DFT results

Crystal & Space group & Functional & Volume [A^3/atom] & observed \\
\hline
CsCuBr3 & #139 & HSEsol & 30.0 & CsCuBr3 (C2221): volume = 30.98 Å³/atom (diffraction) \\
Na2Mn3S4 & #72 & r2SCAN+rVV10 & 20.8 & - \\
NaAgCl2 & P63mc & r2SCAN+rVV10 & 21.3 & - \\
Ba3SiO2 & #111 & r2SCAN meta-GGA & 25.7 & - \\